At the DFT (r2SCAN) level, La3Mg4Sn4 (Immm) (no spin) shows a K_0 of 51 GPa.

At the r2SCAN+rVV10 level, half-Heusler YPdSb shows a K_0 of 99 GPa.

According to r2SCAN+U, melilite Sr2CoSi2O7 has a K_0 of 96 GPa.

According to DFT (r2SCAN), hexagonal CrSi2 has a K_0 of 216 GPa. Measurements on it find a bulk modulus of 172 GPa (single crystal).